DFT results

| Formula | Space group | System | Theory | Result | measured |
|---|---|---|---|---|---|
| V3As2O9 | P21 | - | r2SCAN+U | net magnetization 0.21 μ_B/atom | - |
| NbMnBe2 | R-3m | double counting: fixed, bands: r2scan, kelvin: 600 | r2SCAN+DMFT at 600 K with a fixed double counting, paramagnetic | paramagnetic DMFT band gap 0.0 eV; max. long-lived local moment m_z (DMFT, PM phase) 0.80 Bohr magnetons; maximum DMFT instantaneous local moment √⟨m_z²⟩ 2.11 Bohr magnetons | - |
| BaAgZnO3 | Cmcm | - | r²SCAN | ρ 6.65 g/cc; formation energy with respect to competing phases 62 meV/atom; cohesive energy per atom 4.05 eV/atom; total density of states (TDOS) at E_F 0.11 per eV per atom | - |
| RbSrLuTeO₆ | #216 | - | r²SCAN | V/N 13.9 A^3/atom | - |
| MoMnRh₆ | #187 | u: 5.0, j: 0.64, double counting: fixed, bands: r2scan, kelvin: 600 | r2SCAN+DMFT at 600 K with U = 5 eV, J = 0.64 eV and a fixed double counting | proportion of states on the magnetic ions at the poorer edge of the DMFT band gap, defined as 0 if the gap is absent or set by a broad band 0.00 % | - |
| FePd₆AlB (001) surface | #75 | alt. termination | r²SCAN | E_surf 1.68 J/m2 | - |
| Sc₃Sn₄B | #17 | - | r²SCAN | E_f -0.55 eV/atom | - |
| CaC2 | P2 | - | r2SCANh | V/N 16.2 A^3/atom | CaC2 (P-1): volume = 16.32 Å³/atom (diffraction) |
| Ni₂Si₃P | #224 | - | r²SCAN | calculated bandgap energy 0.00 eV | - |
| Bi₂IrO₇ | #65 | - | r2SCAN+rVV10 | calculated bandgap energy 0.00 eV | - |
| YBiIrSe₅ | #12 | - | r2SCAN+rVV10 | net magnetization 0.00 μ_B/atom | - |
| SnC | P-1 | - | r2SCAN+rVV10 | ρ 5.88 g/cc; formation energy with respect to competing phases 65 meV/atom; cohesive energy per atom 5.52 eV/atom; total density of states (TDOS) at E_F 0.22 per eV per atom | - |
| Sc2O3 | R-3 | no spin | r2SCAN+U | V/N 11.9 A^3/atom | Sc2O3 (Ia-3): volume = 11.89 Å³/atom (296 K, diffraction) |
| NiAl₃O₆ | #146 | - | r²SCAN | K_0 245 GPa | - |
| V₈ReGe (112) surface | #10 | - | GGA-PBEsol | E_surf 2.74 J/m2 | - |
| BPF₆ | #1 | - | r2SCAN+rVV10 | E_f -2.76 eV/atom | - |